Simulation summary

rhombohedral YSc5In2N8 (space group R3m, #160), Sc(In)^× (site 2 of 2), 48-atom supercell, referenced to the pure elements by r2SCAN+D3(BJ)-ATM (remark: doubtful: it includes the strain energy of another functional's geometry) -> formation energy -4.5 eV
tetragonal perovskite SrSnO3 by rSCAN -> volume 13 Å³/atom [expt.: SrSnO3 (Pnma): volume = 13.13 Å³/atom (diffraction)]
tetragonal HfZr2TiN4 (space group P4/mmm, #123) by PW91 -> density of states within about 0.4 eV of the Fermi level 0.399 states/eV per atom
cubic Sc6In2CN (space group Fm-3m, #225), Pb(In), substituted fraction x = 1/8 by DFT (LDA) (remark: doubtful: it includes the strain energy of another functional's geometry) -> substitution energy -0.2 eV
orthorhombic SnW3O8 (space group Immm, #71) by DFT (LDA) (remark: doubtful: it includes the strain energy of another functional's geometry) -> formation energy -2.1 eV/atom
Pb2Sn4S3Se3 (space group Pm), neutral S vacancy (site 1 of 3), 24-atom cell by DFT-r2SCAN -> mean outward shift of the defect site's first shell of neighbours -0.156 Å, largest shift of a host atom 0.294 Å
rhombohedral Sn2SSe(11-20) surface (space group R-3m, #166), slab thickness = 6.3 Å by DFT-HSE06 (remark: doubtful: the step to a band edge, which was taken from another method's bands, may not hold here) -> calculated band gap 0.0 eV
tetragonal AgGaO2(110) surface (space group I-42d, #122), slab thickness = 5.4 Å by DFT-PBEsol -> electron affinity 5.1 eV
vacancy-ordered double perovskite Cs2PtBr6(110) surface, slab thickness = 3.8 Å by DFT-PBEsol -> mean distance to the nearest neighbour 2.711 Å, distance between the film's outermost nuclei 3.540 Å, shortest distance between two atoms 2.476 Å
trigonal GaVC2 (space group P3m1, #156) by DFT-PBEsol -> lattice constant a 3.373 Å, lattice constant c 9.344 Å, density 5.219 g/cm³, mean distance to the nearest neighbour 1.941 Å, shortest distance between two atoms 1.889 Å
CrSiTe3, Si(Cr)^× in a sheet, 30-atom supercell, referenced to the pure elements by DFT (LDA) (remark: doubtful: it includes the strain energy of another functional's geometry) -> formation energy 0.1 eV
zinc blende CdSe (space group F-43m, #216), Mn(Cd), 25% Mn-doped by DFT-PBEsol -> lattice constant a 6.011 Å, mean distance from the doped site to its 4 nearest neighbours 2.503 Å, change in volume per atom -4.053 %
rhombohedral TaNbC2(11-20) surface (space group R-3m, #166), slab thickness = 9.4 Å by DFT-PBEsol -> density of states within about 0.2 eV of the Fermi level 0.387 states/eV per atom
monoclinic GeP (space group C2/m, #12) by optB86b-vdW -> calculated band gap 0.3 eV [expt.: band gap = 0.9 eV]
orthorhombic Ni2InSb (space group Pmn21, #31) by DFT-PBEsol -> formation energy -0.2 eV/atom
hexagonal In2GaAlO6 (space group P-6m2, #187), V(O)^× (next to 1 Ga and 3 In), 30-atom supercell, referenced to the pure elements by SevenNet-0 (machine-learned potential) -> formation energy 4.4 eV
Ca2Si2As3Br3 (space group Cm), (010) surface, 6.2 Å film by DFT-PBEsol -> ionization potential 5.3 eV
orthorhombic Pb4Sn2S4TeSe (space group Amm2, #38) by PET-OMat-S (machine-learned potential) -> highest zone-centre vibration of the computed cell 227.7 cm⁻¹
BiSbSe3, nanosheet by DFT-PBEsol -> ionization potential 5.6 eV
Janus SnSSe (space group P3m1), sheet, 1 layer by PBE+D3(BJ) -> calculated smallest direct gap 1.377 eV
NaCl(110) surface, slab thickness = 8.1 Å by PBE+D3(BJ) -> electron affinity 2.0 eV [expt.: NaCl (Fm-3m): electron affinity = 0.5 eV]
monoclinic CdHgZn2S4(010) surface (space group Cm, #8), slab thickness = 3.9 Å by DFT-r2SCAN -> ionization potential 6.4 eV
AlBAs2 (space group R3m), Ge substituting for B, 1 in 7 by DFT-PBE -> substitution energy -0.4 eV
rhombohedral TiSn3S7Te (space group R3m, #160), V(S)^× (site 3 of 3), 24-site supercell by DFT (LDA) -> net spin moment of the cell 0.000 μB, largest spin moment on one atom 0.000 μB
rhombohedral YAlO3 (space group R32, #155) by rSCAN (remark: doubtful) -> hole mass (harmonic mean over directions) 1.701 m_e
4H-SiC, Al(Si) (site 1 of 2), (0001)-oriented, in-plane biaxial strain of +1%, 1 of 16 sites doped by PBE+D3 (remark: doubtful) -> net spin moment of the cell 0.014 μB, largest spin moment on one atom 0.003 μB
rhombohedral GaAl5N6 (space group R3, #146), Pb(Ga), substituted fraction x = 1/4 by DFT-PBEsol -> net spin moment of the cell 0.936 μB, largest spin moment on one atom 0.139 μB
tetragonal HfZrSi2O8 (space group I-4m2, #119) by DFT-HSE06 -> calculated band gap 6.5 eV
Si3H, sheet, with Br for the outermost H by DFT (LDA) -> calculated smallest direct gap 1.056 eV
α-PbO2-type TiO2, Li(i)^×, 24-atom supercell, O-rich conditions by DFT-PBE (remark: doubtful: it includes the strain energy of another functional's geometry) -> formation energy -0.7 eV
monoclinic PbCd4S5 (space group C2/m, #12), V(S)^× (next to 4 Cd and 2 Pb), 30-atom supercell, referenced to the pure elements by PET-MAD-S 1.6 (machine-learned potential) -> formation energy 2.6 eV
cubic SnSi3C4 (space group P-43m, #215) by DFT-r2SCAN -> calculated widest gap near the Fermi level 2.045 eV, calculated gap between filled and empty levels 2.045 eV